Formula  Space group  System  measured  Theory  Remark  Total magnetic moment per atom [μB per atom]
CsFe2Bi2  I4/mmm  -  -  DFT-PBEsol  -  0.90
trigonal TiNb₅C₃N₃  P3m1  -  -  EV93  -  0.07
monoclinic intermetallic Mn₂FePtNi₈  Cm  (100) plane strained biaxially by +1.6%, remaining dimensions unchanged  -  DFT-HSE06  -  1.44
hexagonal Mn₆BSi₂  P6̄2m  ferromagnetic (0001) planes stacked antiferromagnetically  -  DFT-PBEsol  -  0.80
cubic intermetallic TiCo  Pm3̄m  -  -  DFT-HSE06  doubtful  0.45
tetragonal iron platinum palladium arsenide FePt₄PdAs  P4/mmm  lattice parameters set to FePt₄PdP values  -  DFT-r2SCAN  -  0.00
Fe2Rh5Pt  I4/mmm  +3% biaxial strain in the (001) plane  -  OFR2  -  1.00
tetragonal intermetallic Ru₄FeAl₃  P4/mmm  -2.25% [001] uniaxial strain, lateral dimensions fixed  -  DFT-PBEsol  -  0.00
Cu3Au-type InNi₃  -  -  -  DFT-r2SCAN  -  0.23
tetragonal gadolinium manganese silicide GdMn₂Si₂  I4/mmm  +1.6% isotropic strain within the (001) plane  unstrained GdMn2Si2 (ThCr2Si2 type, I4/mmm): saturation moment per atom = 0.874 μB (powder, 4.2 K, at 20 kOe, Faraday method)  DFT-r2SCAN  -  2.40
orthorhombic intermetallic NiPd  Pmma  P = 9 GPa  -  TM  -  0.54
rhombohedral dysprosium silver selenide DyAgSe₂  R3̄m  -  -  PBEsol+U+SOC  -  1.23
monoclinic intermetallic Fe₃Co₂Ni₇  C2  -2% isotropic strain within the (001) plane  -  DFT-HSE06  -  1.54
tetragonal intermetallic Ti₂Co  I4/mmm  +1.2% strain applied along the [110] axis  -  DFT-r2SCAN  -  0.18
monoclinic vanadium platinum selenide VPt₄Se₁₀  C2/m  -  -  MVS  -  0.10
orthorhombic intermetallic WPt₂Co  Cmcm  P = 4 GPa  -  DFT-PBEsol  -  0.10
L10 FeNi  P4/mmm  +2.25% strain applied along the [110] axis  unstrained Fe0.5Ni0.5 (alloy, Fm-3m): saturation moment per atom = 1.65 μB (magnetisation)  DFT (LDA)  -  1.46
orthorhombic MnNiSb₂O₈  Cmmm  -  -  DFT (LDA)  -  0.41
tetragonal intermetallic YFeCd₅  P4/mmm  (110) plane strained biaxially by +1.6%, remaining dimensions unchanged  -  DFT-HSE06  not the ground state  0.00
Fe2P2O7  P21/c  -  -  DFT-PBEsol  -  0.73
cubic lanthanum iron aluminum selenide La₂FeAlSe₆  Fm3̄m  -  -  DFT-PBEsol  doubtful  0.24
corundum-type V2O3  R-3c  +3.38% shear strain between [0001] and [11-20]  -  DFT-HSE06  -  0.80
tetragonal intermetallic Fe₄Co₂PdNi  P4mm  P = 6 GPa  -  LDA (VWN)  -  1.86
CoNiAgCu  Pmm2  -0.5% uniaxial strain along [001]  -  DFT (LDA)  -  0.47